Calculations on iron replacing silicon (Fe_{Si}) in trigonal BaCa₂MgSi₂O₈ (P3̄) (1 in every 6 substituted) with HSE06 (remark: doubtful: it includes the strain energy of another functional's geometry) yield an energy of substitution of 6.63 eV.
Calculations on Ca substituting for Ru in layered perovskite Sr2RuO4 (I4/mmm) (1 in 5) with PBEsol (remark: doubtful: the average over energy may be far from the value at the Fermi level itself, and can even change the other way) yield a density of states within about 0.4 eV of the Fermi energy of 0.436 states/eV per atom.
With LDA, we obtain for monoclinic MnWB₄ (P2₁/m) (remark: doubtful: it includes the strain energy of another functional's geometry) an enthalpy of mixing ΔH_mix from the R3̄m end members MnB₂ and WB₂ of 97.68 meV/atom.
Calculations on the tetragonal Sc₃Ni₂Ga(110) surface (P4/mmm) (4.5 Å slab) with PBEsol yield a surface energy of 1.37 J m-2.
Calculations on a neutral fluorine-site vacancy (V_{F}) in a sheet of ZrP₂O₆F₂ (calculated in a cell of 33 atoms) with HISS (remark: doubtful) yield an E_vac − E_VBM of 7.90 eV.
Calculations on the (11-20) surface of KTmS2 (R-3m) (6.0 Å film) with PBEsol yield a density of states within about 0.2 eV of the Fermi energy of 1.869 states/eV per atom, a spin polarization near EF of -95.38 % and a largest local magnetic moment (spin contribution) of 1.677 μ_B.
Calculations on monoclinic La₂YSnN (P2/m) with r2SCAN yield a length of lattice vector a of 4.825 Å, a b-axis lattice constant of 5.114 Å and a unit cell dimension c of 5.113 Å.
Calculations on the rhombohedral La₂PTe(112̄0) surface (R3m) (8.5 Å slab) with r2SCAN yield a calculated VBM–CBM gap of 0.00 eV.
With r2SCAN+SOC, we obtain for the tetragonal ScZrZn₂(110) surface (P4/mmm) (11.5 Å slab) a calculated VBM–CBM gap of 0.00 eV.
Calculations on the orthorhombic VW₂GeSi₅(100) surface (Fmm2) (9.0 Å slab) with HSE06 yield a density of states within about 0.2 eV of the Fermi energy of 0.480 states/eV per atom.
Calculations on Sb substituting for Cu in orthorhombic CuGeO3 (Pmma) (1 in 8) with HSE06+D3(BJ) (remark: not the ground state; doubtful: it includes the strain energy of another functional's geometry) yield an energy of substitution of 1.20 eV.
Calculations on lanthanum replacing yttrium (La_{Y}) in monoclinic YRu₂CP (C2/c) (1 in every 6 substituted) with SevenNet-0 (machine-learned potential) yield an energy of substitution of 0.22 eV.
Calculations on the tetragonal Ba₄SnP(101) surface (P4/mmm) (13.7 Å slab) with HISS+SOC yield a calculated VBM–CBM gap of 0.00 eV.
With HSE12, we obtain for the monoclinic SrAuSbTe₃(010) surface (P2₁/m) (8.8 Å slab) a calculated VBM–CBM gap of 1.59 eV.
With HSE06, we obtain for the tetragonal Pd₅Au₂Te(100) surface (I4/mmm) (6.1 Å slab) a density of states within about 0.2 eV of the Fermi energy of 0.412 states/eV per atom.
With r2SCAN, we obtain for tetragonal Sr₂Pt₄Zn₃Al (P4̄m2) a density of states within about 0.4 eV of the Fermi energy of 0.329 states/eV per atom.
Calculations on the orthorhombic TlFeBr₄(001) surface (Pnna) (5.1 Å slab) with PBEsol (remark: not the ground state) yield a net magnetic moment μ of 0.83 μB per atom.
Calculations on tetragonal ZrTiCu (P4/nmm) with HSE06 yield an elastic stiffness constant C33 of 219.3 GPa, an elastic stiffness constant C44 of 49.94 GPa, an isotropic Poisson ratio (VRH) of 0.317, a longitudinal sound velocity vl (polycrystalline) of 5.314 km s⁻¹, a polycrystalline transverse sound velocity of 2.750 km s⁻¹ and an elastic-constant Debye temperature TD of 353.3 K.
Calculations on tetragonal LaYGa₂ (I4/mmm) with MGGAC yield a density of states within about 0.4 eV of the Fermi energy of 0.415 states/eV per atom.
Calculations on a two-dimensional (2D) nanosheet of hexagonal germanium monosulfide (GeS) (P6₃mc) (3 layers thick) with rev-vdW-DF2 yield a calculated VBM–CBM gap of 0.47 eV. In the lab, GeS (Pnma) shows a band gap of 1.6 eV (nanostructure, 60 layers, absorption edge).
With PBEsol, we obtain for a neutral hydrogen interstitial (Hᵢ) in monoclinic Hf₃Cu₄Si₄ (C2/m) (calculated in a cell of 33 atoms) a density of states within about 0.4 eV of the Fermi energy of 0.380 states/eV per atom.
Calculations on the orthorhombic Ti₅Nb(010) surface (Amm2) (6.5 Å slab) with r2SCAN yield a workfunction of 3.33 eV.
With BEEF-vdW, we obtain for the (010) surface of Zr3C2O (C2/m) (14.7 Å film) a density of states within about 0.2 eV of the Fermi energy of 0.358 states/eV per atom.
With PBEsol, we obtain for a neutral indium-site vacancy (V_{In}) (site 2 of 6) in triclinic In₆GaSb₇ (P1) (28 atoms per supercell, pure elements as reference) an energy of formation of 2.20 eV.